| formula | space group | system | lab value | functional | remark | result |
|---|---|---|---|---|---|---|
| TaZn$_2$Sb | I$\bar{4}$m2, no. 119 | - | - | M06-SX | - | density of states within about 0.2 eV of the Fermi level 0.103 states/eV per atom |
| Al$_3$NP$_2$ | P3m1, no. 156 | -2% (0001) biaxial strain | - | PET-OMat-S+D3(BJ) (machine-learned potential) | - | volume 16.2 Å³ per atom |
| BaPb2SrO4 | Cmmm | - | - | GGA-PBEsol | doubtful | hole mass (harmonic mean over directions) 0.120 m_e |
| NaCu$_2$PSe$_3$S | Cm, no. 8 | - | - | GGA-PBEsol | - | longitudinal speed of sound in a polycrystal 4.067 km/s; transverse speed of sound in a polycrystal 1.999 km/s; elastic Debye temperature 243.0 K |
| MgYNO | Pmc2$_1$, no. 26 | - | - | LDA | - | volume 13.8 Å³ per atom |
| Al6As5N | P31m | - | - | GGA-PBEsol | - | hole mass (harmonic mean over directions) 0.300 m_e; shear modulus (Hill average) 43.15 GPa; Young's modulus (Hill average) 110.6 GPa; highest zone-centre vibration of the computed cell 588.2 cm⁻¹; energy of mixing from AlN and AlAs in the P63mc structure 91.32 meV/atom; Poisson's ratio (Hill average) 0.282 |
| 1T-TiSe$_2$ | - | - | - | PBEsol+DMFT | - | largest lasting moment of a d shell in the paramagnet 0.047 μB; largest instantaneous moment of a d shell 1.471 μB; mass enhancement of the quasiparticles 1.099 |
| Y$_2$AlAg | Fm$\bar{3}$m, no. 225 | - | - | WC | - | density of states within about 0.2 eV of the Fermi level 0.853 states/eV per atom; mean Fermi velocity 2.631 10⁵ m/s |
| ordered Cd$_{0.2}$Hg$_{0.8}$S$_{0.6}$Te$_{0.4}$ | Cm, no. 8 | - | - | HSE | doubtful: the gap is so narrow that the bands may be inverted | mean electron mass 0.03 electron masses |
| KScO$_2$ | P4/nmm, no. 129 | - | - | r²SCAN-L | - | theoretical band gap 3.89 eV |
| VNi$_5$ | C2/m, no. 12 | - | - | PET-OMat-S (machine-learned potential) | - | energy of formation -0.17 eV per atom |
| InAlPBi | P222$_1$, no. 17 | - | - | LAK | doubtful: it includes the strain energy of another functional's geometry | energy of formation -0.18 eV per atom |
| ScHfAu$_2$ | Fm$\bar{3}$m, no. 225 | - | - | GGA-PBEsol | - | bulk modulus 139 GPa |
| YCd$_2$BiO$_6$ | R3, no. 146 | - | - | SevenNet-0 (machine-learned potential) | - | shear modulus (Hill average) 46.12 GPa; Young's modulus (Hill average) 123.1 GPa; elastic constant C11 204.1 GPa; elastic constant C12 111.9 GPa; elastic constant C13 90.53 GPa; elastic constant C33 146.1 GPa |
| Mg$_4$Pd$_3$AuAl$_2$ | C2, no. 5 | - | - | MACE-MPA-0 (machine-learned potential) | - | bulk modulus 80 GPa |
| Ga$_4$N$_2$PAs | Pm, no. 6 | - | - | r²SCAN | - | lowest optical phonon at the zone centre (negative if imaginary) 69.21 cm⁻¹ |
| TiIrP | P-62m | - | - | GGA-PBEsol | - | bulk modulus 244 GPa |
| ZrNiCuAl | F$\bar{4}$3m, no. 216 | - | - | r²SCAN-L | - | volume 14.6 Å³ per atom |
| Cd$_2$SiO$_4$ | C2/m, no. 12 | - | - | HISS+SOC | - | theoretical band gap 3.49 eV |
| In2CO | I-42d | - | - | LDA | - | energy of formation -0.21 eV per atom |
| HgZnCdSe$_3$ | Cc, no. 9 | - | - | HSE | - | highest zone-centre vibration of the computed cell 204.2 cm⁻¹; energy of mixing from HgZn2Se3 and HgCd2Se3 in the Cc structure 2.418 meV/atom |
| BaSrAgBi | F$\bar{4}$3m, no. 216 | - | - | LC-ωPBE+SOC | - | volume 34.5 Å³ per atom |
| ordered CaCuP$_{0.5}$As$_{0.5}$ | P$\bar{6}$m2, no. 187 | - | - | r²SCAN | doubtful: the gap is so narrow that the bands may be crossed or inverted | theoretical smallest direct gap 0.977 eV |
| TlCdFI$_2$ | P2$_1$/m, no. 11 | fixed TlCdFBr$_2$ cell | - | r²SCAN+rVV10 | without LO-TO splitting | top optical phonon 342 cm⁻¹ |
| Ni$_3$AgAu$_2$In$_6$ | R$\bar{3}$, no. 148 | - | - | PET-MAD-S 1.6 (machine-learned potential) | without LO-TO splitting | top optical phonon 220 cm⁻¹ |
| Hf$_2$N$_2$O | I4/mmm, no. 139 | - | - | GGA-PBEsol | doubtful: two programs disagree under PBEsol | volume 17.2 Å³ per atom |
| TaTiMoP$_3$ | R3, no. 146 | - | - | PET-OMAD-S (machine-learned potential) | - | volume 14.8 Å³ per atom |
| Ba$_2$Pd | I4/mmm, no. 139 | - | - | MACE-MPA-0 (machine-learned potential) | - | volume 41.5 Å³ per atom |
| In$_3$Ga$_3$P$_5$Bi | Cm, no. 8 | - | - | GGA-PBEsol | - | bulk modulus 65 GPa |
| Ba2ZrSnO6 | P4/mmm | - | - | GGA-PBEsol | - | static permittivity 34.8 |
| CuAlTe2 | I-42d | -3% biaxial strain in the (100) plane | unstrained CuAlTe2 (I-42d): band gap 2.06 eV | r²SCAN+D3(BJ)-ATM | - | theoretical band gap 1.54 eV |
| Na$_2$HgSiSSe$_3$ | Cm, no. 8 | - | - | r²SCAN | - | energy of formation -0.82 eV per atom |